rock salt TiN, -0.5% uniaxial strain parallel to [001] | MEAM (force field) | volume 9.6 Å³ per atom [measured: unstrained TiN (Fm-3m): volume = 9.51 Å³/atom (diffraction)]
orthorhombic ordered GaP0.375As0.625 [Amm2, #38] | PET-OMat-S (machine-learned potential) | volume 22.7 Å³ per atom